{"compound": "orthorhombic NiGe", "space_group": "Pnma", "system": "-1% uniaxial strain along [001]", "method": "LDA", "volume [Å³ per atom]": 12.6, "lab value": "unstrained NiGe (Pnma): volume = 13.40 Å³/atom (diffraction)"}
{"compound": "dimolybdenum carbide", "space_group": "#164", "method": "PET-MAD-S 1.6 (machine-learned potential)", "volume [Å³ per atom]": 12.6}
{"compound": "Ag₂SrSe₂", "space_group": "#139", "method": "PET-OMat-S (machine-learned potential)", "volume [Å³ per atom]": 24.1}
{"compound": "Al₂PtNb", "space_group": "#123", "method": "r²SCAN", "volume [Å³ per atom]": 15.5}
{"compound": "CdPb₄STe₄", "space_group": "#166", "method": "HSE06", "volume [Å³ per atom]": 31.5}
{"compound": "KZnAs", "space_group": "P-6m2", "method": "LDA", "volume [Å³ per atom]": 25.0, "lab value": "KZnAs (P63/mmc): volume = 26.43 Å³/atom (diffraction)"}
{"compound": "ordered GeS₀.₅Se₁.₅", "space_group": "#8", "method": "rVV10", "volume [Å³ per atom]": 28.6}
{"compound": "ordered Hf₀.₅Zr₀.₅Cu₂", "space_group": "#216", "method": "TM", "volume [Å³ per atom]": 14.4}
{"compound": "ordered Cd₀.₂Hg₀.₈Se₀.₂Te₀.₈", "space_group": "#160", "system": "biaxial ε_∥ = +1.5%, (112̄0) plane", "method": "SevenNet-l3i5 (machine-learned potential)", "volume [Å³ per atom]": 36.2}
{"compound": "InLa₇", "space_group": "#225", "system": "ε_[110] = +1.5%, uniaxial", "method": "AM05", "volume [Å³ per atom]": 33.0}
{"compound": "LaKO₂", "space_group": "#166", "method": "LDA", "volume [Å³ per atom]": 17.5, "lab value": "volume = 18.49 Å³/atom (diffraction)"}
{"compound": "In₃BP₃Sb", "space_group": "#156", "method": "HSE06", "volume [Å³ per atom]": 24.1}
{"compound": "YLaCa₄N₄", "space_group": "#10", "method": "HSE12s", "volume [Å³ per atom]": 21.1}
{"compound": "ordered Ga₀.₈Al₀.₂N", "space_group": "#119", "system": "4 GPa", "method": "PBEsol", "volume [Å³ per atom]": 11.0}
{"compound": "Cd2ZnSe2Te", "space_group": "P3m1", "method": "r²SCAN", "volume [Å³ per atom]": 28.7}
{"compound": "beryllium telluride", "space_group": "#136", "method": "SevenNet-0 (machine-learned potential)", "volume [Å³ per atom]": 23.8}
{"compound": "Ag₃Cu₃Pt₂", "space_group": "#69", "method": "HSE06", "volume [Å³ per atom]": 14.9}
{"compound": "Zr2NbC3", "space_group": "I4/mmm", "method": "r2SCAN+rVV10", "volume [Å³ per atom]": 12.3}
{"compound": "NiCoLaP₂", "space_group": "#119", "system": "biaxial ε_∥ = +1%, (001) plane", "method": "HSE06", "volume [Å³ per atom]": 16.1}
{"compound": "In₂LaRbCl₆", "space_group": "#146", "method": "r2SCAN+rVV10+SOC", "remark": "doubtful: it relaxed to a cell whose proportions differ from the given one's by over 8%", "volume [Å³ per atom]": 32.7}
{"compound": "germanium diselenide", "space_group": "#141", "method": "PBEsol", "volume [Å³ per atom]": 20.9}
{"compound": "MgSe2", "space_group": "Pnnm", "method": "r2SCAN+D3(BJ)-ATM", "volume [Å³ per atom]": 22.9}
{"compound": "MgTiGa2", "space_group": "P4/mmm", "system": "-0.8% uniaxial strain along [001]", "method": "r²SCAN", "volume [Å³ per atom]": 16.1}
{"compound": "NiCuSb₂", "space_group": "#164", "method": "r²SCAN", "volume [Å³ per atom]": 18.2, "lab value": "volume = 18.26 Å³/atom (diffraction)"}
{"compound": "brownmillerite Sr2In2O5", "space_group": "Ima2", "system": "+2.4% biaxial strain in the (100) plane", "method": "r²SCAN", "volume [Å³ per atom]": 16.0, "lab value": "unstrained Sr2In2O5 (Ima2): volume = 15.46 Å³/atom (diffraction)"}
{"compound": "barium zirconium sulfide", "space_group": "#167", "method": "MS1", "volume [Å³ per atom]": 25.4}
{"compound": "ordered AlP₀.₅As₀.₂₅Sb₀.₂₅", "space_group": "#25", "system": "0.5 GPa", "method": "r²SCAN", "volume [Å³ per atom]": 22.9}
{"compound": "Zr2SSeTe2", "space_group": "P3m1", "method": "optB88-vdW", "volume [Å³ per atom]": 27.8}
{"compound": "ScSb₂Se₃SBr", "space_group": "#8", "method": "PBEsol", "volume [Å³ per atom]": 24.9}
{"compound": "Al₂ScN₃", "space_group": "#156", "system": "4 GPa", "method": "PBEsol", "volume [Å³ per atom]": 11.4}
{"compound": "NiRuW₂", "space_group": "#123", "method": "TM", "volume [Å³ per atom]": 13.9}
{"compound": "3R-tungsten disulfide", "method": "r2SCAN+rVV10", "volume [Å³ per atom]": 18.1, "lab value": "volume = 17.74 Å³/atom (diffraction)"}